MoS<sub>8</sub>W<sub>3</sub> [Imm2, #44], uniaxial strain ε = -1.5% along [100] by DFT (LDA) => calculated smallest direct gap 1.476 eV [experiment: Mo0.25W0.75S2 (alloy, P63/mmc): band gap = 2.27 eV (1 layer, 300 K, scanning tunnelling spectroscopy)]
K<sub>2</sub>NbO<sub>6</sub>Ta [R3m, #160] by DFT (r2SCAN) => calculated smallest direct gap 2.701 eV
Mg4ZnS2Te3 [Cm], on the lattice of Cd4ZnS2Te3 by SCAN => calculated smallest direct gap 1.563 eV
CdS<sub>3</sub>Zn<sub>2</sub> [Imm2, #44], +1% (100) biaxial strain by DFT (PBEsol) => calculated smallest direct gap 1.349 eV
rhombohedral Al<sub>4</sub>C<sub>3</sub> [R-3m, #166], +1.6% biaxial (0001) strain at constant perpendicular cell length by HSE06@PBE => calculated smallest direct gap 2.968 eV
Ag2GaAlS4 [I-4], +0.8% biaxial strain in the (001) plane by r²SCANh+D4 => calculated smallest direct gap 2.645 eV
3R-CuO<sub>2</sub>Sc, under 3 GPa pressure by DFT (PBEsol) => calculated smallest direct gap 2.190 eV [experiment: CuO2Sc (3-layer polytype, R-3m) at ambient pressure: optical gap = 3.88 eV (powder, UV-vis absorption spectra)]
FeGaO<sub>3</sub> [R32, #155], under 4 GPa pressure by r²SCAN+rVV10 => calculated smallest direct gap 1.881 eV [experiment: FeGaO3 (rhombohedral, R3c): band gap = 2.26 eV (film, nanostructure, UV-vis absorption)]
trigonal F<sub>6</sub>GeK<sub>2</sub>, uniaxial strain ε = +1% along [0001] by DFT (r2SCAN) => calculated smallest direct gap 7.060 eV
CdMgSe<sub>2</sub> [P3m1, #156], +0.75% (11-20) biaxial strain by PBE+D4 => calculated smallest direct gap 1.248 eV
Li3As [P63/mmc] by GW (G₀W₀@PBEsol) => calculated smallest direct gap 2.561 eV
SSeW [P-6m2, #187], +4.5% (0001) biaxial strain by DFT (LDA) => calculated smallest direct gap 1.031 eV [experiment: SSeW (alloy, P63/mmc): optical gap = 1.77 eV (1 layer, micro-photoluminescence peak)]
Li5HfP3 [C2/c], -2.4% biaxial strain in the (001) plane, other dimensions held by PBE0@PBE => calculated smallest direct gap 2.580 eV
KLaO<sub>6</sub>Ti<sub>2</sub> [P4/mmm, #123] by r²SCANh => calculated smallest direct gap 3.268 eV
orthorhombic InS [Pnnm], started as Pnnm by HSE06@PBE => calculated smallest direct gap 2.262 eV [experiment: smallest direct gap = 2.58 eV (orthorhombic, single crystal, 10 K, optical absorption)]
hexagonal K<sub>3</sub>Sb by PBEsol0 => calculated smallest direct gap 1.665 eV [experiment: band gap = 1.1 eV (α)]
O<sub>6</sub>PbSr<sub>2</sub>Ti [Fm-3m, #225] by DFT (PBE) => calculated smallest direct gap 2.053 eV
Cd<sub>2</sub>Te<sub>3</sub>Zn [Cm, #8], uniaxial strain ε = +0.5% along [001] by HSE06@PBE => calculated smallest direct gap 1.297 eV
AlAsGaSb [R3m, #160], uniaxial strain ε = -2% along [0001] by HSE06@PBE => calculated smallest direct gap 1.038 eV
2H-Se<sub>2</sub>W [P6<sub>3</sub>/mmc, #194] by DFT (PBEsol) => calculated smallest direct gap 1.381 eV [experiment: smallest direct gap = 1.62 eV (spectroscopic ellipsometry)]
CdTe, uniaxial strain ∥ [111]: +1%, transverse dimensions constant by GW (G₀W₀@PBE) => calculated smallest direct gap 1.405 eV [experiment: unstrained CdTe (F-43m): band gap = 1.45 eV (298 K)]
AsPN2Cl4 [Cm], +4.5% uniaxial strain along [010] by PBE+D3(BJ) => calculated smallest direct gap 2.993 eV
CrMoO<sub>12</sub>W<sub>2</sub> [Imm2, #44] by TPSS => calculated smallest direct gap 0.398 eV
Mg4SnSiO8 [P3m1], +1% uniaxial strain along [0001] by DFT (PBEsol) => calculated smallest direct gap 2.870 eV
Ga<sub>4</sub>SSe<sub>3</sub> [P3m1, #156] by PBE+D3 => calculated smallest direct gap 0.846 eV
ZnSnO2 [P4mm] by HSE06@PBE => calculated smallest direct gap 2.429 eV
Ge4SSe3 [Pmc21] by rev-vdW-DF2 => calculated smallest direct gap 0.971 eV
GaP<sub>4</sub>Sc<sub>3</sub> [Cm, #8] by hybrid DFT (HSE06) => calculated smallest direct gap 2.231 eV
KGaO2 [Fd-3m], at 5 GPa by DFT (LDA) => calculated smallest direct gap 2.549 eV
NbO<sub>4</sub>Sc [I-4m2, #119] by PBEsol0 => calculated smallest direct gap 4.447 eV [experiment: NbO4Sc (P2/c): optical gap = 4.8 eV (from a fit with excitons, not a Tauc plot, at room temperature, by diffuse reflectance, on a powder)]
AsBiS<sub>3</sub>, two-dimensional crystal, in the BiSbS<sub>3</sub> lattice by HSE06@PBE => calculated smallest direct gap 1.585 eV
C<sub>4</sub>Si<sub>3</sub>Sn [P-43m, #215], under 4 GPa pressure by HSE06@PBE => calculated smallest direct gap 2.555 eV